trigonal VPt3S8 (P-3m1), Rh_Pt (site 1 of 2), 1 in 9
functional: SevenNet-0 (machine-learned potential)
remark: doubtful: it includes the strain energy of another functional's geometry
ΔE_sub: 0.05 eV

tetragonal Ni2TlSe2 (I4/mmm)
functional: PET-OMAD-S (machine-learned potential)
volume: 19.0 Å^3/atom
lab value: volume = 20.28 Å³/atom (diffraction)

trigonal RhCo (P-3m1), (10-10) face, 6.8 Å film
functional: DFT (r2SCAN)
remark: doubtful: this method may have relaxed the cell to another structure than the given one
work function: 4.75 eV

rhombohedral As2SSe2 (R-3m), 2D form, 3 layers
functional: PBEsol+D3(BJ)
E_vac − E_VBM: 4.97 eV